DFT results

Li2TaNbO6 (R-3)
functional: PBE
hole eff. mass (directional harmonic avg.): 1.852 m_e

Co3Pd5Ni2 (P3m1), at 7.5 GPa
functional: PBE
lattice parameter a: 2.653 Å
c-axis length: 21.09 Å
density ρ: 10.67 g/cm^3
mean nearest-neighbour distance: 2.527 Å
shortest Pd–neighbor distance in the first coordination shell: 2.575 Å
maximum distance from Pd to its first-shell neighbors: 2.813 Å

HfZrO4 (C2/m)
functional: MACE-MPA-0 (machine-learned potential)
volume: 11.2 Å³ per atom

fcc Ir
functional: CHGNet 0.3.0 (machine-learned potential)
volume: 14.6 Å³ per atom
lab value: volume 14.15 Å³/atom (diffraction)

Ag5CuSn2 (Pmm2), +1% uniaxial strain along [010], other dimensions held
functional: r2SCAN
electronic density of states near the Fermi level (within about 0.2 eV): 0.262 states/eV per atom
energy difference ΔE with respect to the unstrained lattice: 0.622 meV atom⁻¹
axial stress under uniaxial loading (tensile positive): 1.223 GPa

HfSeO, two-dimensional (2D) nanosheet, +0.5% biaxial strain in its plane
functional: PBEsol
remark: doubtful
electron affinity: 2.56 eV

wurtzite AlAs (P63mc)
functional: MACE-MPA-0 (machine-learned potential)
formation energy: -0.49 eV atom⁻¹
lab value: AlAs (F-43m): formation enthalpy -116.32 kJ/mol (298.15 K)

W2GeSi3 (P2/m), +2.25% shear strain between [001] and [010]
functional: PBEsol
electronic density of states near the Fermi level (within about 0.4 eV): 0.165 states/eV per atom
energy difference ΔE with respect to the unstrained lattice: 3.485 meV atom⁻¹
τ_shear: 3.605 GPa

Ca2SiO4 (P21/c)
functional: PBE0
calculated band-gap energy: 7.30 eV

YSc2AlN4 (I4/mmm), +3% uniaxial strain along [100]
functional: PBEsol
energy difference ΔE with respect to the unstrained lattice: 8.676 meV atom⁻¹
axial stress under uniaxial loading (tensile positive): 7.846 GPa

MoO3-II
functional: HSE06@PBE
calculated band-gap energy: 3.34 eV
lab value: MoO3 (Pnma): band gap 2.9 eV

CrTiVN3 (P-3m1)
functional: PET-OMat-S (machine-learned potential)
shear modulus (VRH average): 130.4 GPa
E_VRH: 333.5 GPa
stiffness matrix element C11: 423.4 GPa
stiffness matrix element C12: 162.0 GPa
stiffness matrix element C13: 183.6 GPa
stiffness matrix element C33: 360.6 GPa

Pb3Sb (Pm)
functional: LDA
volume: 29.5 Å³ per atom

NiCoO2 (R-3m), on the lattice of PtCoO2
functional: LDA
⟨v_F⟩: 1.622 10⁵ m/s
largest single-site spin moment (m_max): 0.001 Bohr magnetons

SnHgSeTe (Pmm2), +4.5% uniaxial strain along [010]
functional: PBE+SOC
electronic density of states near the Fermi level (within about 0.2 eV): 0.196 states/eV per atom
⟨v_F⟩: 6.164 10⁵ m/s
axial stress under uniaxial loading (tensile positive): 3.134 GPa

TiNbGe2 (Amm2), -0.75% biaxial strain in the (100) plane
functional: LDA
remark: doubtful: it includes the strain energy of another functional's geometry
energy difference ΔE with respect to the unstrained lattice: -1.221 meV atom⁻¹